Calculated properties

## Sn₂In₃PdAg₂Cu₄ [Pm, No. 6]
r2SCAN results
volume: 19.4 Å³ per atom

## AlZn₄La₅(110) surface [P4/mmm, No. 123], 10.4 Å thick layer
HSE12 results
density of states within about 0.2 eV of the Fermi level: 0.646 states/eV per atom

## Pt2Cu [R-3m]
BEEF-vdW results
density of states within about 0.2 eV of the Fermi level: 0.904 states/eV per atom
mean Fermi velocity: 5.010 10⁵ m/s

## 2H-molybdenum(IV) selenide [P6₃/mmc, No. 194], Rh replacing Mo, 1 in every 8 substituted
LDA results
remark: doubtful: the moment doesn't fit the electron count, so bands are partly filled on this k-mesh
net spin moment of the cell: 1.373 μB
largest spin moment on one atom: 0.407 μB

## CuMoO4-III [P-1], (010) surface, 9.7 Å film
HSE06 results
remark: not the ground state
mean distance to the nearest neighbour: 1.810 Å
distance between the film's outermost nuclei: 9.257 Å
shortest distance between two atoms: 1.704 Å

## ZrMg₂O₄(010) surface [C2/m, No. 12], 6.6 Å thick layer
MVS results
ionization potential: 5.58 eV

## RbCs₃Br₄ [I4/mmm, No. 139], neutral interstitial Br, simulation box of 32 atoms
r2SCAN results
calculated widest gap near the Fermi level: 3.043 eV
calculated gap between filled and empty levels: 0.652 eV

## GaIn₆As₂Sb₅ [R3m, No. 160]
WC results
remark: doubtful: it includes the strain energy of another functional's geometry
formation energy: -0.08 eV per atom

## Zn₂Cd₃Te₅(010) surface [Cm, No. 8], 8.9 Å thick layer
HSE06 results
mean distance to the nearest neighbour: 2.677 Å
distance between the film's outermost nuclei: 7.343 Å
shortest distance between two atoms: 2.602 Å

## monoclinic zinc tungsten oxide, Bi replacing W, 1 in every 8 substituted
HSE06 results
calculated widest gap near the Fermi level: 3.149 eV
calculated gap between filled and empty levels: 0.000 eV
net spin moment of the cell: 1 μB
largest spin moment on one atom: 0.187 μB

## Au6Si [P4/mmm], Cu substituting for Au (site 2 of 3), 1 in 24
r2SCAN results
substitution energy: -0.01 eV

## Ca3Au8Sn3 [P-1], neutral Sn-on-Ca antisite (next to 12 Au and 4 Sn), 28-atom cell
r2SCAN results
density of states within about 0.4 eV of the Fermi level: 0.366 states/eV per atom

## magnetite (Fe3O4) [Fd-3m], Pb substituting for Fe (4-fold site), 16.7% Pb
LDA results
density of states within about 0.4 eV of the Fermi level: 0.658 states/eV per atom
spin polarisation near the Fermi level: -59.63 %
net spin moment of the cell: 22.32 μB
largest spin moment on one atom: 4.013 μB

## Rb2Cu2ZrS4 [C2/m], (010) surface, 3.8 Å film
r2SCAN results
ionization potential: 3.94 eV

## CsB₃H₃ [Fm-3m, No. 225], neutral vacant Cs site, 28-atom host supercell, chemical potentials taken from the elemental phases
PBEsol results
formation energy: 4.29 eV

## Sn₃CuAu₂ [Cmcm, No. 63], Pt replacing Au, Pt doping level: 25%
rev-vdW-DF2 results
density of states within about 0.4 eV of the Fermi level: 0.386 states/eV per atom

## NbTa₂Sb [P4₂/mmc, No. 131], neutral Ta-on-Nb antisite defect, simulation box of 32 atoms
rev-vdW-DF2 results
density of states within about 0.4 eV of the Fermi level: 0.579 states/eV per atom

## RuB [P-6m2], (11-20) surface, 5.7 Å film
PBEsol+DMFT results
largest lasting moment of a d shell in the paramagnet: 0.201 μB
largest instantaneous moment of a d shell: 1.508 μB
mass enhancement of the quasiparticles: 1.250

## SnFrTe₃(001) surface [P-1, No. 2], 7.1 Å thick layer
r²SCAN+D3(BJ)-ATM results
electron affinity: 3.03 eV

## Ga₂ScLa(110) surface [Fm-3m, No. 225], 12.5 Å thick layer
LDA results
density of states within about 0.2 eV of the Fermi level: 0.778 states/eV per atom

## SnW₂TaS₈, P replacing S (next to 3 W) in a sheet, 1 in every 32 substituted
PBEsol results
substitution energy: 1.61 eV

## Sb2Ga2STe4Se [Cm]
r²SCAN+D3(BJ) results
formation energy: -0.24 eV per atom

## Pd₃CoLa₂Ge₄ [P4mm, No. 99], Y replacing La (18-fold site), 1 in every 8 substituted
r2SCAN results
lattice constant a: 4.319 Å
lattice constant c: 9.934 Å
mean distance from the doped site to its 18 nearest neighbours: 3.277 Å
change in volume per atom: -0.838 %

## WTa₃S₇Se [Cm, No. 8], I replacing S (site 6 of 7), 1 in every 21 substituted
rVV10 results
density of states within about 0.4 eV of the Fermi level: 0.512 states/eV per atom

## BeCa₂N₂(100) surface [I4/mmm, No. 139], 7.0 Å thick layer
PBEsol results
work function: 2.52 eV

## VSe2 [P63/mmc], neutral V vacancy (site 1 of 2), 36-atom cell
HISS results
net spin moment of the cell: 8.224 μB
largest spin moment on one atom: 1.772 μB

## Cu₂LuLaO₂Se₂ [P4mm, No. 99], P replacing Se (site 2 of 2), 1 in every 8 substituted
SOGGA11 results
remark: doubtful: it includes the strain energy of another functional's geometry
substitution energy: 1.22 eV

## MgTe (magnesium telluride) [Pmmn, No. 59], (010) surface, 14.0 Å thick layer
r2SCAN results
calculated smallest direct gap: 3.042 eV
experiment: bulk MgTe (F-43m): band gap 3.5 eV (quoted in the Experimental column of Table 1)

## Cs2ZrCl6 [Fm-3m], (110) surface, 14.6 Å film
r2SCAN results
surface energy: 0.11 J/m²

## AlZn₂SrSi(100) surface [I4mm, No. 107], 8.5 Å thick layer
HSE12s results
remark: doubtful: it includes the strain energy of another functional's geometry
surface energy: 0.94 J/m²

## La2RhNi3Si4 [P-4m2], neutral O interstitial, 30-atom cell, from the pure elements
HSE06 results
remark: doubtful: it includes the strain energy of another functional's geometry
formation energy: -2.90 eV

## stannite-type CZGS
HSE06 results
calculated widest gap near the Fermi level: 1.700 eV
calculated gap between filled and empty levels: 1.700 eV
experiment: band gap 2.25 eV (stannite, 300 K, direct)